Simulation summary

Bi8Te3 in C2/m by r2SCAN+rVV10 -> a-axis lattice constant 7.781 angstrom, unit cell dimension b 4.470 angstrom, length of lattice vector c 22.24 angstrom
Ba3W2O9 in No. 167 by DFT-HSE06 -> a-axis lattice constant 10.16 angstrom, length of lattice vector c 14.08 angstrom, density 7.310 g cm⁻³, average nearest-neighbour interatomic distance 2.081 angstrom, mean separation ⟨d⟩ between tungsten and its 3 closest neighbors 1.809 angstrom; vs experiment: a = 10.136, c = 13.968 Å (diffraction)
Ga2SnI6 in No. 146, bismuth-on-tin substitution, 1 in 4 by r2SCAN+D3(BJ) -> a-axis lattice constant 7.374 angstrom, length of lattice vector c 23.28 angstrom, average nearest-neighbor distance at the 6-coordinate dopant site 3.277 angstrom, volumetric strain based on volume per atom 0.048 %
CdVO3 in Pnma by DFT-HSE06 -> a-axis lattice constant 14.33 angstrom, unit cell dimension b 3.566 angstrom, length of lattice vector c 5.285 angstrom; vs experiment: a = 14.301, b = 3.598, c = 5.204 Å (diffraction, on the paper's own axes)
8H-zinc monosulfide, molybdenum-on-zinc substitution (site 2 of 4), 1 in 24 by DFT-r2SCAN -> a-axis lattice constant 3.814 angstrom, length of lattice vector c 24.95 angstrom, average nearest-neighbor distance at the 4-coordinate dopant site 2.347 angstrom, volumetric strain based on volume per atom 0.357 %
FeNbF6 in Fm-3m, In substituting for Nb, 1 in 4 by DFT-r2SCAN -> a-axis lattice constant 8.039 angstrom, average nearest-neighbor distance at the 6-coordinate dopant site 2.080 angstrom, volumetric strain based on volume per atom 1.726 %
ScHf2B6 in No. 162 by DFT-r2SCAN -> a-axis lattice constant 5.434 angstrom, length of lattice vector c 3.486 angstrom
Ra3Mg2Sb4 in No. 12, tin-on-antimony substitution (3-fold site), 1 in 16 by DFT-r2SCAN -> a-axis lattice constant 18.75 angstrom, unit cell dimension b 4.925 angstrom, length of lattice vector c 8.049 angstrom, average nearest-neighbor distance at the 3-coordinate dopant site 2.886 angstrom, volumetric strain based on volume per atom 0.342 %
Sr2Mg2SiGe in No. 99, zinc-on-magnesium substitution, 1 in 8 by DFT-r2SCAN -> a-axis lattice constant 4.521 angstrom, length of lattice vector c 7.523 angstrom, average nearest-neighbor distance at the 4-coordinate dopant site 2.756 angstrom, volumetric strain based on volume per atom -1.408 %
okayamalite (Ca2B2SiO7), sulfur-on-oxygen substitution (next to 2 B), 1 in 28 by DFT-r2SCAN -> a-axis lattice constant 7.201 angstrom, length of lattice vector c 4.883 angstrom, average nearest-neighbor distance at the 2-coordinate dopant site 1.844 angstrom, volumetric strain based on volume per atom 4.388 %
paramelaconite (Cu4O3), zinc-on-copper substitution (4-fold site), 1 in 16 by DFT-r2SCAN -> a-axis lattice constant 5.821 angstrom, length of lattice vector c 9.858 angstrom, average nearest-neighbor distance at the 4-coordinate dopant site 1.992 angstrom, volumetric strain based on volume per atom 0.733 %
Hf3Ru2Ir in No. 123 by DFT-r2SCAN -> a-axis lattice constant 3.267 angstrom, length of lattice vector c 9.574 angstrom
KNaPtTe2 in Cmc21 by DFT-r2SCAN -> a-axis lattice constant 3.988 angstrom, unit cell dimension b 12.27 angstrom, length of lattice vector c 12.38 angstrom
Co3PdNi4 in No. 6 by DFT-PBEsol -> a-axis lattice constant 4.311 angstrom, unit cell dimension b 2.513 angstrom, length of lattice vector c 8.140 angstrom
In2Ga2PSb3 in No. 156 by DFT-r2SCAN -> a-axis lattice constant 4.355 angstrom, length of lattice vector c 14.40 angstrom
LaMn2SiN in No. 63 by DFT-PBEsol (remark: not the ground state) -> a-axis lattice constant 3.805 angstrom, unit cell dimension b 10.63 angstrom, length of lattice vector c 6.941 angstrom, density 6.879 g cm⁻³, average nearest-neighbour interatomic distance 2.096 angstrom, shortest nearest-neighbor distance 1.814 angstrom
MgCuP in P63/mmc, Ga substituting for Mg, 12.5% Ga by DFT-r2SCAN -> a-axis lattice constant 3.887 angstrom, length of lattice vector c 7.229 angstrom, average nearest-neighbor distance at the 12-coordinate dopant site 2.915 angstrom, volumetric strain based on volume per atom 1.931 %
La2Ni3RhGe4 in C222 by DFT-r2SCAN -> a-axis lattice constant 5.911 angstrom, unit cell dimension b 5.958 angstrom, length of lattice vector c 9.882 angstrom
Sc2Pd4ZnIn in R-3m, Mg substituting for Sc, 1 in 8 by DFT-r2SCAN -> a-axis lattice constant 4.531 angstrom, length of lattice vector c 22.27 angstrom, average nearest-neighbor distance at the 14-coordinate dopant site 2.951 angstrom, volumetric strain based on volume per atom -0.604 %
VW2Si6 in No. 139 by DFT-r2SCAN -> a-axis lattice constant 3.182 angstrom, length of lattice vector c 23.36 angstrom
SrPb2SnTe4 in No. 123 by DFT-HSE06 -> a-axis lattice constant 4.613 angstrom, length of lattice vector c 13.09 angstrom, density 6.745 g cm⁻³, average nearest-neighbour interatomic distance 3.217 angstrom, mean separation ⟨d⟩ between strontium and its 6 closest neighbors 3.296 angstrom
MnB2TiO6 in No. 148, aluminum-on-boron substitution, 7.14% Al by DFT-HSE06 -> a-axis lattice constant 4.721 angstrom, length of lattice vector c 15.01 angstrom, average nearest-neighbor distance at the 3-coordinate dopant site 1.808 angstrom, volumetric strain based on volume per atom 1.006 %
aluminum monophosphide in No. 136, sulfur-on-phosphorus substitution, 1 in 32 by DFT-r2SCAN -> a-axis lattice constant 6.638 angstrom, length of lattice vector c 3.898 angstrom, average nearest-neighbor distance at the 4-coordinate dopant site 2.431 angstrom, volumetric strain based on volume per atom -0.134 %
FeNbGe2 in No. 129, molybdenum-on-niobium substitution, 1 in 8 by DFT-r2SCAN -> a-axis lattice constant 3.635 angstrom, length of lattice vector c 9.202 angstrom, average nearest-neighbor distance at the 12-coordinate dopant site 2.853 angstrom, volumetric strain based on volume per atom -0.679 %